Computed values

Calculations on Sr<sub>2</sub>H<sub>3</sub>I in P-3m1 with r2SCAN yield a volume of 19.9 Å³/atom. With r2SCAN, we obtain for Sc<sub>2</sub>Rh<sub>6</sub>P in Fm-3m a volume of 15.2 Å³/atom. Calculations on Sr<sub>3</sub>PtZn<sub>2</sub> in Pnma with r2SCAN yield a volume of 30.6 Å³/atom. Calculations on Ni<sub>2</sub>TaAl in Fm-3m with r2SCAN yield a volume of 13.1 Å³/atom. Calculations on Fe<sub>4</sub>CoGa<sub>2</sub> in R-3m with r2SCAN yield a volume of 12.1 Å³/atom. Calculations on Sc<sub>4</sub>IrIn<sub>3</sub> in P4/mmm with r²SCAN+rVV10 yield a volume of 20.4 Å³/atom. Calculations on ScRuSn in I4/mmm with r2SCAN yield a volume of 20.4 Å³/atom. With r2SCAN, we obtain for ErTaO4 in P2/c a volume of 12.0 Å³/atom. Experimentally, it has a volume of 12.17 Å³/atom (diffraction). With r2SCAN, we obtain for Eu2SiO4 in Pnma a volume of 13.7 Å³/atom. As measured, Eu2SiO4 (Pnma) has a volume of 14.10 Å³/atom (diffraction). With r2SCAN, we obtain for NaCuTe in P4/nmm a volume of 22.5 Å³/atom. Measurements on it find a volume of 22.73 Å³/atom (diffraction). Calculations on ordered Ba<sub>0.2</sub>Sr<sub>0.8</sub>O in C2/m with r2SCAN yield a volume of 18.0 Å³/atom. With optB86b-vdW, we obtain for HgAu2Se2 in C2/m a volume of 26.2 Å³/atom. With r2SCAN, we obtain for TiBe12 in I4/mmm a volume of 8.6 Å³/atom. Calculations on Sb<sub>2</sub>N<sub>5</sub>F<sub>11</sub> in C2/c with r²SCAN+rVV10 yield a volume of 14.0 Å³/atom. In experiments on it, the volume is 15.47 Å³/atom (diffraction). Calculations on Ca2Mg2As3 in C2/m with r2SCAN yield a volume of 23.7 Å³/atom. With r2SCAN, we obtain for iridium(IV) sulfide (IrS<sub>2</sub>) in Pnma a volume of 16.8 Å³/atom. As measured, it has a volume of 16.54 Å³/atom (diffraction). With r2SCAN, we obtain for Ba24NiMo7O48 in P1 a volume of 16.1 Å³/atom. Calculations on TlSr12Cu11Sc12Se36 in Imm2 with r2SCAN yield a volume of 23.1 Å³/atom. With r2SCAN, we obtain for TbTaO4 in C2/c a volume of 12.4 Å³/atom. With r2SCAN, we obtain for nitratine (nitrate of soda) in R-3c a volume of 12.2 Å³/atom. When it is measured, the volume is 12.69 Å³/atom (diffraction). Calculations on Ca<sub>2</sub>Fe<sub>2</sub>O<sub>7</sub> in Fd-3m with r²SCAN+U yield a volume of 11.1 Å³/atom. With HSE06+D3, we obtain for Ag<sub>2</sub>GeSeS<sub>2</sub> in Cmc2<sub>1</sub> a volume of 22.6 Å³/atom. Calculations on SrAlSiH in P3m1 with r²SCAN+rVV10 yield a volume of 18.9 Å³/atom. With r2SCAN, we obtain for Mn<sub>4</sub>FeGe<sub>3</sub> in P6<sub>3</sub>22 a volume of 13.9 Å³/atom. With HSEsol, we obtain for LaScSe<sub>3</sub> in Pnma a volume of 23.7 Å³/atom. With r2SCAN, we obtain for Na<sub>2</sub>AsS<sub>3</sub> in C2/m a volume of 23.8 Å³/atom. Calculations on ErVO4 in I41/a with r2SCAN yield a volume of 11.5 Å³/atom. As measured, ErVO4 (I41/amd) has a volume of 13.17 Å³/atom (diffraction). Calculations on CaNi<sub>10</sub>P<sub>6</sub> in Pnma with r2SCAN yield a volume of 12.8 Å³/atom. Calculations on tetragonal barium titanium oxide with r²SCAN+rVV10 yield a volume of 12.8 Å³/atom. In experiments on it, the volume is 12.85 Å³/atom (diffraction). With PBEsol, we obtain for zirconium dodecaboride (ZrB<sub>12</sub>) in Fm-3m a volume of 7.7 Å³/atom. In experiments on it, the volume is 7.82 Å³/atom (293 K, diffraction). Calculations on BaHoAgTe<sub>3</sub> in Cmcm with r2SCAN yield a volume of 32.5 Å³/atom. Calculations on ZrZn<sub>2</sub>Ge in P4/mmm with r2SCAN yield a volume of 16.4 Å³/atom.